Calculated properties

Ni6MnO8 [R-3m] by PBE -> largest atomic spin magnetic moment 2.474 Bohr magnetons
monoclinic Ga$_{6}$NP$_{2}$As$_{3}$ [Cm, #8] by LDA -> volume 19.1 Å³/atom
rocksalt boron monophosphide by MACE-MPA-0 (machine-learned potential) -> volume 10.3 Å³/atom; vs measured: BP (F-43m): volume 11.77 Å³/atom (diffraction)
TaMoTe4, sheet by PBEsol -> work function 5.01 eV
orthorhombic germanium oxide (1 1 0) surface [C222$_{1}$, #20], 4.4 Å thick layer by PBEsol -> mean NN distance 1.752 Å, extent of the slab's atomic coordinates along the surface normal 2.448 Å, shortest nearest-neighbor distance 1.725 Å
CdZnO2 [Cm] by PBEsol -> volume 13.8 Å³/atom
monoclinic Hf$_{3}$ZrSe$_{8}$ [C2/m, #12], sheet, 2 layers thick by r2SCAN+D3(BJ) -> E$_{vac}$ − E$_{VBM}$ 5.90 eV
trigonal ScGaAlN$_{3}$ [P3m1, #156] by PBE -> C$_{13}$ 103.6 GPa, C$_{33}$ 268.8 GPa, C$_{44}$ 60.45 GPa, ν$_{VRH}$ 0.300
vacancy-ordered double perovskite cesium hexaiodotellurate, Hf$_\text{Te}$, substitution level 1/4 by LDA (remark: doubtful: it includes the strain energy of another functional's geometry) -> energy of substitution -3.86 eV
tetragonal iron monotelluride, sheet, 2 layers thick by PBE+D3(BJ) -> cleaving energy 0.62 J m-2
thortveitite-type indium digermanate (1 1 0) surface, 16.0 Å thick layer by HSE06@PBE -> calculated lowest direct bandgap 3.359 eV; vs measured: bulk In2Ge2O7 (C2/m): band gap 4.43 eV
monoclinic Sb$_{4}$SeTe$_{5}$ (0 1 0) surface [C2/m, #12], 4.2 Å thick layer by PBE -> calculated lowest direct bandgap 1.425 eV
orthorhombic Ba$_{2}$CoO$_{4}$ [Pnma, #62] by PBE (remark: not the ground state) -> largest atomic spin magnetic moment 2.965 Bohr magnetons; vs measured: Ba2CoO4 (monoclinic, P21/c): ordered moment 2.69 μB (single crystal, for Co, 5 K, single-crystal neutron diffraction)
hexagonal cadmium(II) telluride by WC -> calculated bandgap 0.49 eV; vs measured: CdTe (P63mc): band gap 1.47 eV (film, UV-Vis absorption)
trigonal ZrTi$_{2}$N$_{3}$ [P-3m1, #164], neutral Zr$_\text{Ti}$, 24-atom supercell by PBE -> DOS within ~0.4 eV of E$_{F}$ 0.378 states/eV per atom
TiCrC2 [R-3m], (11-20) surface, 7.3 Å film by RPBE (remark: doubtful: it includes the strain energy of another functional's geometry) -> surface energy per unit area 2.59 J m-2
monoclinic InGaAlAs$_{3}$ [Cm, #8], neutral V$_\text{As}$ (next to 2 Al, 1 Ga and 1 In), 36-atom supercell by PBEsol0 (remark: doubtful) -> calculated largest energy gap near the Fermi level 1.048 eV, total spin moment per cell 1 Bohr magnetons
tetragonal chromium disilicide [I4/mmm, #139] by PBE -> lattice constant a 3.081 Å, c lattice constant 7.528 Å
monoclinic GeSiN$_{2}$O [Cm, #8], neutral V$_\text{N}$ (next to 2 Ge and 1 Si), 30-atom supercell by r2SCAN -> total spin moment per cell 1 Bohr magnetons, largest atomic spin magnetic moment 0.202 Bohr magnetons
Bi$_{3}$SbTe$_{4}$Se$_{2}$, sheet by SevenNet-l3i5 (machine-learned potential) -> E$_{f}$ -0.25 eV atom⁻¹
orthorhombic Co$_{2}$NiCu [Pmm2, #25], Pt$_\text{Cu}$, with 25% platinum by PBE -> DOS within ~0.4 eV of E$_{F}$ 1.096 states/eV per atom, DOS spin polarization near E$_{F}$ -67.43 %, total spin moment per cell 15.96 Bohr magnetons, largest atomic spin magnetic moment 1.684 Bohr magnetons
tetragonal CrCo (1 1 0) surface [P4/mmm, #123], 3.5 Å thick layer by PBE (remark: doubtful) -> work function 4.58 eV
tetragonal titanium diantimonide (1 0 1) surface [I4/mcm, #140], 6.5 Å thick layer by PBEsol -> DOS within ~0.2 eV of E$_{F}$ 0.632 states/eV per atom
fcc hafnium metal, neutral C$_\text{i}$, 27-atom supercell, elemental reference states by r2SCAN (remark: doubtful: it includes the strain energy of another functional's geometry) -> ΔE$_{f}$ -2.38 eV